compound	space group	case	functional	remark	calculated VBM–CBM gap [eV]	measured
MgLaPt	P4/nmm	(100) surface, 6.3 Å film	HSE06	-	0.00	-
nickel platinum oxide Ni3PtO8	P-3m1	-	HSE06	-	2.08	-
lead tin sulfide Pb2SnS3	-	(100)-oriented film, about 8 Å thick ({110} on the underlying cubic axes)	HISS+SOC	-	1.43	-
MgCdSSe (010)	Cm	6.3 Å film	LDA	-	2.18	-
KLiCu2Cl4	I222	-	TM	-	2.20	-
Ti4NiAl7	Immm	(001) surface, 18.0 Å film	PBEsol	-	0.00	-
intermetallic CuSn2 (111)	Fm-3m	11.1 Å film	HSEsol	-	0.00	-
intermetallic W4Mo4Cr (100)	Fmmm	8.8 Å film	HSE06	-	0.00	-
scandium hafnium nitride ScHf4N4	I4/m	(001) facet, 4.5 Å film	PBEsol	-	0.00	-
Ga4N2PAs (010)	Cm	5.3 Å film	HSE06	-	1.58	-
scheelite scandium orthovanadate (101)	-	4.4 Å film	HISS	-	5.66	bulk ScVO4 (I41/amd): optical gap 3.49 eV (77 K, lowest band of the luminescence excitation spectrum)
tantalum iron silicide TaFeSi	Pnma	-	HSE06	-	0.00	-
PdCo2NiGe2	P3m1	(11-20) surface, 4.0 Å film	EV93	-	0.00	-
intermetallic Sr3CaPd4Ag4	Pmm2	-	HSE12	-	0.00	-
W6Si3CN2	P2	-	PBEsol	-	0.00	-
GaAl4As4Sb	C2	-	mBJ	-	1.62	-
intermetallic TaPd2 (100)	Immm	4.3 Å film	HSE06	-	0.00	-
barium palladium germanide Ba3Pd2Ge4	C2/m	(110) facet, 15.9 Å film	PBEsol	-	0.00	-
rubidium mercury bromide RbHgBr3	C2/m	(110) facet, 8.3 Å film	MS0	-	3.03	-
titanium carbide Ti6C5	C2/m	-	HSE06	-	0.00	-
scandium selenide Sc2Se	Pnma	(100) facet, 3.6 Å film	HSE12	doubtful	0.40	-
NbC	Amm2	-	PBEsol	doubtful: it relaxed to a cell whose proportions differ from the given one's by over 8%	0.00	NbC (NaCl type, Fm-3m): band gap 0 eV (a metal, no gap)
Cd5S2Se3	C2	(100) surface, 9.5 Å film	HSE06	-	1.84	-
tantalum tin platinum selenide TaSn2PtSe8	Pm	2D sheet, 2 layers	HISS+SOC	-	0.00	-
RbLaSe2	R-3m	(11-20) surface, 8.8 Å film	HSE06	-	3.06	-
strontium rhenium silicide SrReSi	P4/nmm	-	HSE06	-	0.00	-
CaPt2GeSi (100)	P4/nmm	12.7 Å film	HSE06	-	0.00	-
ordered Mg0.2Hg0.8Te	R3m	-	AM05	-	0.00	-
NbFe2In	Fm-3m	(110) surface, 8.6 Å film	LDA	-	0.00	-
intermetallic MgTiIrAl (110)	F-43m	8.8 Å film	HSE12	-	0.00	-
intermetallic Mg8ScPt6 (10-11)	R-3	12.3 Å film	PBEsol	-	0.00	-
titanium rhodium silicide TiRhSi	Pnma	(100) facet, 12.4 Å film	HSE06	-	0.00	-